When the (11-20) surface of HfMoN2 in P-6m2 (3.6 Å film) is calculated with r2SCAN meta-GGA, the DOS within ~0.2 eV of E<sub>F</sub> is 0.554 states/eV per atom.
We ran HSEsol on the (100) surface of In3GaTe4 in I-42m (12.4 Å film) and found that its CBM depth below vacuum is 4.72 eV.
We ran DFT (PBEsol) on an indium substitutional on cadmium in hawleyite (cadmium sulfide) (substitution level 1/16) (remark: doubtful) and found that its energy of substitution is 0.70 eV.
We ran DFT (PBEsol) on Sb<sub>4</sub>SeTe<sub>5</sub>(010) surface in Cm, #8 (8.5 Å thick layer) and found that its valence band maximum below the vacuum level is 4.87 eV.
In the lab, AuMnSn (F-43m) shows an ordered moment of 3.8 μB (for Mn). We ran vdW-DF2 on AuMnSn in F-43m and found that its DOS within ~0.4 eV of E<sub>F</sub> is 0.297 states/eV per atom, its spin polarisation near the Fermi level is 32.48 % and its largest local spin magnetic moment μ<sub>spin</sub> is 4.052 Bohr magnetons.
When a zinc substitutional on gold in Fe<sub>2</sub>Ni<sub>2</sub>AuCu in Pm, #6 (16.7% Zn-doped) is calculated with DFT (PBE), the DOS within ~0.4 eV of E<sub>F</sub> is 0.869 states/eV per atom, the spin polarisation near the Fermi level is -55.67 %, the net μ<sub>spin</sub> per cell is 38.9 Bohr magnetons and the largest local spin magnetic moment μ<sub>spin</sub> is 2.673 Bohr magnetons.
We ran DFT (PBE) on a neutral germanium-on-selenium antisite defect (site 2 of 3) in La<sub>3</sub>CuGeSe<sub>7</sub> in P6<sub>3</sub>, #173 (24-atom simulation cell) (remark: doubtful: the moment doesn't fit the electron count, so bands are partly filled on this k-mesh) and found that its net μ<sub>spin</sub> per cell is 1.331 Bohr magnetons and its largest local spin magnetic moment μ<sub>spin</sub> is 0.301 Bohr magnetons.
When bulk SiO2 (P42/mnm) is measured, the optical gap is 8.75 eV (single crystal, 290 K, optical absorption threshold). We ran HSE06@PBE on the (100) surface of SiO2 in Pna21 (10.2 Å film) and found that its theoretical E<sub>g</sub>^dir is 4.246 eV.
Experimentally, V2O3 (R-3c) has a work function of 4.9 eV (photoemission spectroscopy). We ran DFT (PBEsol) on rhombohedral vanadium sesquioxide(0001) surface (7.1 Å thick layer) and found that its electron work function is 3.27 eV.
When NiFe(11-20) surface in P-6m2, #187 (6.2 Å thick layer) is calculated with DFT (PBE), the electron work function is 3.87 eV.
Experimentally, HfCl4 (P2/c) has a volume of 27.35 Å³/atom (diffraction). When hafnium tetrachloride in P2/c, #13 is calculated with PET-OMat-S+D3(BJ) (machine-learned potential), the volume is 27.4 Å3/atom.
When an arsenic substitutional on silicon in LaNi<sub>2</sub>SnSi in I4mm, #107 (substitution level 1/5) is calculated with DFT (PBEsol), the DOS within ~0.4 eV of E<sub>F</sub> is 0.714 states/eV per atom.
When the (001) surface of rutile HfO2 in P42/mnm (4.8 Å film) is calculated with HSE06 hybrid DFT, the valence band maximum below the vacuum level is 5.75 eV.
When NiZnInSb(11-20) surface in P3m1, #156 (8.5 Å thick layer) is calculated with DFT (PBE), the electron work function is 4.38 eV.
We ran PBE+D3(BJ) on a sheet of NiClI in R3m, #160 (1 layer thick) and found that its mean NN distance is 2.533 angstrom, its geometric thickness (center to center of the outermost atoms) is 2.822 angstrom and its lattice parameter a is 3.706 angstrom.
We ran r2SCAN meta-GGA on TaNbN in P4/nmm, #129 and found that its theoretical band gap is 0.00 eV.
When Cl substituting for Te (next to 3 Al and 1 Cu) in CuAlTe2 in P3m1 (5.56% Cl) is calculated with PBE+D4 (remark: doubtful: the moment doesn't fit the electron count, so bands are partly filled on this k-mesh), the net μ<sub>spin</sub> per cell is 0.817 Bohr magnetons and the largest local spin magnetic moment μ<sub>spin</sub> is 0.472 Bohr magnetons.
When BiFeO3 (R3c) is measured, a = 5.58, c = 13.9 Å (rhombohedrally distorted perovskite R3c). We ran DFT (PBE) on rhombohedral BiFeO3 in R3c and found that its lattice parameter a is 5.629 angstrom and its c-axis length is 14.03 angstrom.
We ran r2SCAN meta-GGA on a bismuth substitutional on cadmium (site 3 of 3) in Cd<sub>3</sub>Hg<sub>2</sub>Te<sub>5</sub> in Cm, #8 (substitution level 1/9) (remark: doubtful) and found that its net μ<sub>spin</sub> per cell is 0.111 Bohr magnetons and its largest local spin magnetic moment μ<sub>spin</sub> is 0.036 Bohr magnetons.
We ran DFT (PBEsol) on neutral interstitial zirconium in α-zirconium (36-atom supercell, elemental reference states) and found that its formation enthalpy is 3.16 eV.
We ran HSE06 hybrid DFT on Ag2LiCl2Br in P3m1 and found that its theoretical E<sub>g</sub>^dir is 3.116 eV.
We ran CHGNet 0.3.0 (machine-learned potential) on CrTaO4 in I41md and found that its volume is 11.3 Å3/atom.
When NbVCO(11-20) surface in R3m, #160 (4.6 Å thick layer) is calculated with DFT (PBEsol), the electron work function is 3.79 eV.
When Tl3InGa2C3 in P-62m is calculated with DFT (PBEsol), the volume is 18.8 Å3/atom.
Measurements on ZnSnP2 (chalcopyrite, I-42d) find an electron affinity of 4.25 eV. We ran HSE06@PBE on chalcopyrite zinc tin phosphide(110) surface in I-42d, #122 (7.9 Å thick layer) and found that its CBM depth below vacuum is 4.28 eV.
We ran PET-OMat-S (machine-learned potential) on the (110) surface of Pb2TeSe in Pmc21 (9.6 Å film) and found that its γ<sub>surf</sub> is 0.16 J/m².
We ran DFT (PBE) on an antimony substitutional on tungsten in NbWSe<sub>4</sub> in P-6m2, #187 (substitution level 1/4) (remark: doubtful: the cells may differ in a second way, such as a distortion that only some of them made, so their differences needn't come from the stated change) and found that its DOS within ~0.4 eV of E<sub>F</sub> is 0.496 states/eV per atom.
We ran DFT (PBEsol) on NiAg<sub>3</sub>In<sub>8</sub> in P422, #89 (remark: doubtful: it includes the strain energy of another functional's geometry) and found that its heat of formation is -0.05 eV atom⁻¹.
When a sheet of gallium(II) sulfide is calculated with HSE06@PBE, the theoretical band gap is 3.22 eV.
We ran vdW-DF-C09 on half-Heusler ScAuSn(110) surface in F-43m, #216 (9.1 Å thick layer) (remark: doubtful: it includes the strain energy of another functional's geometry) and found that its γ<sub>surf</sub> is 1.65 J/m².
When LuReNiAl(110) surface in F-43m, #216 (4.4 Å thick layer) is calculated with DFT (PBEsol), the γ<sub>surf</sub> is 1.28 J/m².
When a neutral vanadium-site vacancy in Nb<sub>2</sub>VTiN<sub>4</sub> in P-3m1, #164 (32-atom simulation cell) is calculated with DFT (PBE), the DOS within ~0.4 eV of E<sub>F</sub> is 0.498 states/eV per atom, the spin polarisation near the Fermi level is 11.82 %, the net μ<sub>spin</sub> per cell is 3.308 Bohr magnetons and the largest local spin magnetic moment μ<sub>spin</sub> is 0.836 Bohr magnetons.